tetragonal zirconium sulfide (ZrS2) (P42/nmc) by LDA => volume 19.7 Å³/atom
tetragonal mercury tin selenide (Hg2SnSe4) (I-4), -1% equibiaxial strain in (001) by MACE-MPA-0+D3(BJ) (machine-learned potential) => volume 28.0 Å³/atom; vs measured: unstrained Hg2SnSe4 (I-4): volume 27.55 Å³/atom (diffraction)
monoclinic Ti3N2O3 (Cm), +0.5% equibiaxial strain in (010) by r2SCAN => lattice constant a 9.754 Å, lattice constant b 3.815 Å, lattice constant c 9.894 Å, density 3.962 g/cm³, mean distance to the nearest neighbour 1.939 Å, shortest distance from N to its first shell of neighbours 1.970 Å
rutile SnO2 (P42/mnm) by optB88-vdW (remark: without LO-TO splitting) => top optical phonon 715 cm-1; vs measured: highest zone-centre phonon 782 cm⁻¹ (rutile, single crystal, B2g, Raman active)